## Cd3F2Br2Cl2 in Fmmm
GGA-PBE results
average electron effective mass: 0.30 m_0

## tetragonal bismuth oxytelluride(1 0 0) in I4/mmm, tetragonal, 7.9 Å thick
LDA results
mean nearest-neighbor separation: 2.340 angstrom
film thickness (nucleus to nucleus): 5.904 angstrom
minimum distance between any two atoms: 2.086 angstrom

## trigonal As3GaIn2(11-20) in P3m1, trigonal, 8.4 Å thick
GGA-PBEsol results
EA: 4.00 eV

## 4H-SiC in P63mc, (10-10) surface, 10.7 Å film, hydrogen-capped
rev-vdW-DF2 results
ionisation energy: 5.21 eV

## ilmenite-type zinc metagermanate(11-20) in R-3, rhombohedral, 10.0 Å thick
HSE06@PBE results
remark: doubtful: the cells may differ in a second way, such as a distortion that only some of them made, so their differences needn't come from the stated change
calculated band gap E_g: 3.59 eV

## orthorhombic GeO8Ti3 in C222, orthorhombic, N_O (site 1 of 3), 4.17% N substitution
PBE0 results
remark: doubtful
calculated max. energy gap near E_F: 3.010 eV

## orthorhombic GePt2Si(1 0 0) in Pmma, orthorhombic, 7.5 Å thick
GGA-PBE results
DOS within ~0.2 eV of E_F: 0.303 states/eV per atom

## demicheleite-(Cl) (bismuth sulfochloride) in Pnma, orthorhombic, neutral S_i, supercell size: 24 atoms
PBE+D3(BJ) results
calculated max. energy gap near E_F: 1.250 eV
calculated occupied-unoccupied gap: 1.250 eV
experiment: undoped BiSCl (Pnma): band gap = 1.89 eV (experimental value quoted from Springer Materials)

## CoCuRh4O8 in F-43m
GGA-PBEsol results
mean atomic volume: 10.8 Å^3/atom

## rhombohedral Ag2In(11-20) in R3m, rhombohedral, 4.5 Å thick
GGA-PBE results
remark: doubtful
DOS within ~0.2 eV of E_F: 0.512 states/eV per atom

## monoclinic InN5Sc4 in C2/m, monoclinic
GGA-PBEsol results
mean atomic volume: 11.5 Å^3/atom

## SiO2, (100) film, about 8 Å thick, with S for the outermost O
GGA-PBEsol results
EA: 3.66 eV

## Mg2SnGeO6 in R3, neutral Sn vacancy, 40-atom cell
GGA-PBEsol results
average outward displacement of the defect's nearest neighbors: 0.197 angstrom
largest host-atom relaxation distance: 0.384 angstrom

## AlGa7P2As6 in Cm
GGA-PBEsol results
hole conductivity effective mass (directional harmonic mean): 0.122 m_0
ΔH_mix relative to Ga4PAs3 (Amm2) and Al4PAs3 (Amm2): 1.629 meV per atom

## CHfW, (11-20) surface slab, thickness t ≈ 8 Å
GGA-PBE results
lattice parameter a: 5.030 angstrom
b lattice parameter: 5.407 angstrom
mean nearest-neighbor separation: 2.115 angstrom
height difference Δz between the highest and lowest atoms: 6.332 angstrom

## cubic strontium fluoride(1 1 1) in Fm-3m, cubic, 10.0 Å thick
WC results
remark: doubtful: it includes the strain energy of another functional's geometry
surface energy: 0.36 J/m^2
experiment: surface energy = 0.43 J/m² (single crystal, (111) face, cleavage)

## monoclinic In3N14Sc6SiY6 in Cm, monoclinic
HSEsol results
calculated max. energy gap near E_F: 0.445 eV
calculated occupied-unoccupied gap: 0.000 eV
maximum atom-resolved spin moment: 0.221 μB

## RbAuI3 in C2/m, (100) surface, 17.6 Å film
HSE06@PBE results
EA: 4.43 eV

## tetragonal Pb2Rh(1 0 1) in I4/mcm, tetragonal, 4.4 Å thick
GGA-PBEsol results
mean nearest-neighbor separation: 2.739 angstrom
film thickness (nucleus to nucleus): 3.057 angstrom
minimum distance between any two atoms: 2.726 angstrom

## bismuth selenide, free-standing 2D crystal
optB88-vdW results
ionisation energy: 6.16 eV

## rhombohedral BInP2(11-20) in R3m, rhombohedral, 5.4 Å thick
LDA results
EA: 4.33 eV

## hexagonal bismuth tellurochloride in P63mc, hexagonal
r²SCAN+D3(BJ) results
remark: doubtful: it includes the strain energy of another functional's geometry
formation energy from the elements: -0.70 eV per atom
experiment: formation enthalpy = -165.2 kJ/mol (298 K, from decomposition vapour pressure data)

## tetragonal AlBaLaO4 in I4mm, tetragonal, neutral V_Ba, 35-atom supercell, elemental reference states
GGA-PBE results
remark: doubtful: it includes the strain energy of another functional's geometry
formation enthalpy: 7.86 eV

## triclinic GeMgN4SiZn in P1, triclinic
GGA-PBEsol results
mean atomic volume: 11.0 Å^3/atom